DFT results

formula & symmetry & case & functional & remark & result & lab value \\
\hline
CdIn2PbP4 & I-4 & - & r²SCAN+rVV10 & - & density 5.36 g/cm³; energy above competing phases 92 meV/atom; cohesive energy 3.14 eV/atom & - \\
stillwellite-type LaSiBO₅ & P3₁ & - & HSE06 & - & theoretical least direct gap 7.18 eV & - \\
Mg₂Nb₁₁Sb₃ & Pmm2 & - & r²SCAN+rVV10 & - & formation energy -0.1 eV/atom & - \\
B20 MnSi & P213 & - & r2SCAN & - & bulk modulus 189 GPa & bulk modulus = 164 GPa \\
ZnBe₃Se₄ & P-43m & - & r2SCAN & - & lattice thermal conductivity in its best direction at 300 K by the Boltzmann equation in r2SCAN 28.81 W/(m K) & - \\
BeAlCrO₄ & Pnma & - & r²SCAN+U & - & volume 9 Å³/atom & - \\
hR24-tungsten triboride & - & - & r2SCAN & - & formation energy -0.3 eV/atom & - \\
LiCa4AlAs4 & P21 & - & r2SCAN & - & density 3.39 g/cm³; energy above competing phases -1 meV/atom; cohesive energy 3.76 eV/atom & - \\
Cu₂TiTe₃ & Pmmn & temperature: 600, bands: hse06, carriers: holes, doping: 19 & r²SCAN's bands fitted to HSE06's (with spin-orbit coupling) & - & band gap of the bands used, in HSE06 with spin-orbit coupling 0.93 eV & - \\
AgCuB₂Se₄ & P222₁ & temperature: 900, bands: hse06, doping: 19 & Boltzmann transport at a constant relaxation time (r²SCAN's bands fitted to HSE06's, with spin-orbit coupling) & - & Seebeck coefficient with 10¹⁹ electrons per cm³ at 900 K from the bands alone -349 μV/K; conductivity mass with 10¹⁹ electrons per cm³ at 900 K 0.50 mₑ; complexity factor with 10¹⁹ electrons per cm³ at 900 K 1.0; peak power factor with electrons at 900 K for 10 fs 38.4 μW/(cm K²); peak power factor with electrons at 900 K for 10 fs along the best axis 53.6 μW/(cm K²); ratio of the best axis's peak power factor with electrons at 900 K to the worst axis's at that doping 2.1 & - \\
VRu₃C & Pm-3m & - & r2SCAN & - & net magnetic moment 0.2 μB/atom & - \\
ZnB2Se4 & Pc & - & G0W0 with spin-orbit coupling & - & theoretical band gap 3.4 eV & - \\
TlAlO₃ & Pnma & temperature: 300, bands: hse06, carriers: electrons, doping: 19 & perturbation theory (r²SCAN) & - & electronic permittivity, as AMSET was given it 5.3 & - \\
CaPb₂SnTe₄ & R-3m & temperature: 300 & Boltzmann equation in r²SCAN & - & mean lattice thermal conductivity at 300 K by the Boltzmann equation in r2SCAN 0.69 W/(m K); lattice thermal conductivity in its worst direction at 300 K by the Boltzmann equation in r2SCAN 0.62 W/(m K); ratio of the best direction's lattice thermal conductivity to the worst's at 300 K by the Boltzmann equation in r2SCAN 1.17; mean width of the phonons, as a share of their frequency, at 300 K by the Boltzmann equation in r2SCAN 7.56 %; share of the lattice thermal conductivity that is tunnelling between modes at 300 K by the Boltzmann equation in r2SCAN 35.89 % & - \\
Sn3As3P & I213 & (111) surface & r²SCAN+rVV10 & may be polar & surface energy 0.8 J/m2 & - \\
Pb₆TeO₁₂ & R3 & - & r2SCAN & - & density 9.09 g/cm³; energy above competing phases 58 meV/atom; cohesive energy 3.89 eV/atom & - \\
Ba4SrO5 & I4/m & - & r²SCAN, averaged at 300 K, over all directions & - & mean hole mass 1.05 mₑ & - \\
Y3Ga3Cr2O12 & Ia-3d & (110) surface & r2SCAN & - & surface energy 2.3 J/m2 & - \\
HfSn₂SeS₃ & Pnma & - & r²SCAN+rVV10 & - & formation energy -1.0 eV/atom & - \\
Nb₃Mo₃AlSi & R3 & - & r2SCAN & - & volume 16 Å³/atom & - \\
ScAlO3 & R3c & - & TASK & - & theoretical excess of the least direct gap over the band gap in TASK 0.13 eV & - \\
YScPd4SnGe & P4/mmm & - & r2SCAN & - & formation energy -0.8 eV/atom & - \\
SrCu₂Ge₂ (1 0 4) & I4/mmm & - & r²SCAN+rVV10 & - & surface energy 1.1 J/m2 & - \\
MgNb₆In₂ & I4/mmm & - & r2SCAN & - & formation energy 0.0 eV/atom & - \\